[r²SCAN] monoclinic Ni₅Sn (C2/m, #12): V/N = 11.9 Å^3/atom
[r2SCAN+rVV10] monoclinic PaOBr₃ (C2/m, #12): V/N = 28.8 Å^3/atom [experiment: volume = 27.98 Å³/atom (diffraction)]
[r²SCAN] tetragonal LaPt₂Al₂ (I4/mmm, #139): V/N = 19.6 Å^3/atom
[r²SCAN] rhombohedral La₂MgMnO₆ (R-3, #148): V/N = 11.6 Å^3/atom
[r²SCAN] Sc2PtSi3 (Amm2): V/N = 17.1 Å^3/atom
[r²SCAN] monoclinic Cu₂GeS₃ (Cc, #9): V/N = 18.3 Å^3/atom
[r²SCAN] monoclinic Ba(SCN)₂ (C2/c, #15): V/N = 21.9 Å^3/atom [experiment: volume = 21.29 Å³/atom (diffraction)]
[r²SCAN] triclinic La₇LuInAl₇O₂₄ (P1, #1): V/N = 11.2 Å^3/atom
[r²SCAN] rhombohedral CaPt₅As (R-3, #148): V/N = 17.4 Å^3/atom
[r²SCAN] orthorhombic GdScO₃ (Ibca, #73): V/N = 13.8 Å^3/atom [experiment: GdScO3 (Pnma): volume = 12.47 Å³/atom (diffraction)]
[r²SCAN] ScAgGe (P-62m): V/N = 18.4 Å^3/atom
[r²SCAN] monoclinic ScO₂ (C2/m, #12): V/N = 10.6 Å^3/atom
[r²SCAN] TmCuGa (Pnma): V/N = 18.0 Å^3/atom
[r²SCAN] orthorhombic BaGaF₅ (P2₁2₁2₁, #19): V/N = 13.9 Å^3/atom [experiment: volume = 14.02 Å³/atom (diffraction)]
[r²SCAN] orthorhombic ErIrSi (Pnma, #62): V/N = 17.4 Å^3/atom [experiment: volume = 17.39 Å³/atom (diffraction)]
[r²SCAN] hexagonal ordered DySe₀.₂₅S₀.₇₅ (P6₃/mmc, #194): V/N = 21.6 Å^3/atom
[r2SCAN+rVV10] Nb2CS2 (R-3m): V/N = 16.0 Å^3/atom [experiment: volume = 15.76 Å³/atom (diffraction)]
[r²SCAN] trigonal TiTaC (P3m1, #156): V/N = 13.4 Å^3/atom
[r²SCAN] Nd2IrCu (P21/m): V/N = 23.3 Å^3/atom
[r²SCAN] tetragonal TbMn₄Si₂ (P4₂/mnm, #136): V/N = 16.1 Å^3/atom
[r²SCAN] ScCuSi (P-62m): V/N = 15.4 Å^3/atom
[r²SCAN] tetragonal Zr₃Pd₁₂Hg (P4/mmm, #123): V/N = 16.1 Å^3/atom
[r2SCAN+rVV10] cubic Ti₆Pd₇Al₁₆ (Fm-3m, #225): V/N = 15.4 Å^3/atom
[r²SCAN] orthorhombic SrIrIn₂ (Cmcm, #63): V/N = 24.2 Å^3/atom